DFT results

PET-OMAD-S (machine-learned potential) gives MgAgN (Pnma) a bulk modulus B of 118 GPa.
PBEsol gives PdSe2 (Pa-3) an atomic volume of 19.4 Å³/atom. In the lab, PdSe2 (Pbca) shows a volume of 21.20 Å³/atom (diffraction).